DFT results

formula & space group & system & lab value & functional & remark & result \\
\hline
cubic AgCu$_{4}$Sn & F$\bar{4}$3m & aluminum substituting for tin, on 1 of 4 sublattice sites & - & MS-B86bl & doubtful: it includes the strain energy of another functional's geometry & substitutional energy -0.27 eV \\
Ca2Pb4Te3Se3 & Pmmm & - & - & DFT-PBEsol & - & formation energy from the elements -0.86 eV per atom \\
cubic HfZrRuRh & F$\bar{4}$3m & neutral zirconium-on-hafnium antisite defect, 32-site supercell & - & vdW-DF3-opt2 & - & DOS near E$_{F}$ (about ±0.4 eV) 0.773 states/eV per atom \\
trigonal ordered Hf$_{0.2}$Zr$_{0.8}$Se$_{1.4}$Te$_{0.6}$ & P3m1 & bismuth substituting for zirconium (site 1 of 4), doped with 25% bismuth & - & rVV10 & - & DOS near E$_{F}$ (about ±0.4 eV) 0.311 states/eV per atom \\
rhombohedral SrIrZnSn & R3m & antimony substituting for tin, on 1 of 8 sublattice sites & - & DFT-PBEsol & doubtful & substitutional energy -0.23 eV \\
O3-NiO$_{2}$ & - & 2D sheet, 2 monolayers & - & TASK & - & ionisation energy 8.51 eV \\
monoclinic Ga$_{2}$V$_{2}$O$_{7}$ & C2/m & (110) face, 14.6-Å-thick slab & - & DFT-HSE06 & doubtful: the cells may be in different spin or electronic states, so their differences needn't come from the stated change & ionisation energy 5.54 eV \\
CaMoO4 & I41/amd & (110) surface, 5.2 Å film & bulk CaMoO4 (I41/a): band gap = 4.76 eV (single crystal, optical absorption edge) & MS1 & - & calculated lowest direct band-gap energy E$_{dir}$ 4.458 eV \\
orthorhombic CoNi$_{2}$ & Immm & (001) face, 3.7-Å-thick slab & - & HISS & doubtful: the cells may be in different spin or electronic states, so their differences needn't come from the stated change & DOS near E$_{F}$ (about ±0.2 eV) 0.276 states/eV per atom; spin polarisation near the Fermi level -18.43 %; highest spin magnetic moment among all atomic sites 1.949 Bohr magnetons \\
orthorhombic PdNi$_{2}$B & Cmcm & (001) face, 6.6-Å-thick slab & - & EV93 & - & electron work function 3.62 eV \\
tetragonal LiZnCdGaSe$_{4}$ & I$\bar{4}$ & - & - & DFT-HSE06 & - & formation energy from the elements -0.93 eV per atom \\
orthorhombic ScZr$_{2}$In$_{3}$ & Cmmm & - & - & PET-OMat-S (machine-learned potential) & - & Hill shear modulus 42.74 GPa; Young's modulus (Voigt–Reuss–Hill average) 109.1 GPa; Hill-averaged Poisson ratio 0.276; longitudinal wave velocity of the polycrystalline aggregate 4.412 km s⁻¹; isotropic aggregate V$_{S}$ 2.452 km s⁻¹; Debye temperature from elastic constants 289.0 K \\
orthorhombic ordered Cd$_{0.8}$Zn$_{0.2}$Se$_{0.4}$Te$_{0.6}$ & Imm2 & (010) face, 4.4-Å-thick slab & - & DFT-PBEsol & - & ionisation energy 5.37 eV \\
cubic GaAl$_{6}$BN$_{8}$ & F$\bar{4}$3m & - & - & mBJ & - & calculated maximum bandgap in the neighbourhood of the Fermi energy 4.645 eV; calculated energy of the lowest unoccupied state relative to the highest occupied state 4.645 eV \\
pyrochlore Mn$_{2}$Sb$_{2}$O$_{7}$ & - & - & - & DFT (LDA) & not the ground state & DOS near E$_{F}$ (about ±0.4 eV) 0.169 states/eV per atom; spin polarisation near the Fermi level 87.91 %; highest spin magnetic moment among all atomic sites 4.820 Bohr magnetons \\
Ti8NiIrCo2 & I4/mmm & - & - & DFT-PBEsol & - & DOS near E$_{F}$ (about ±0.4 eV) 0.881 states/eV per atom; spin polarisation near the Fermi level -0.04 %; formation energy referenced to the P4/mmm phases of Ti$_{4}$IrCo and Ti$_{4}$NiCo -7.051 meV per atom \\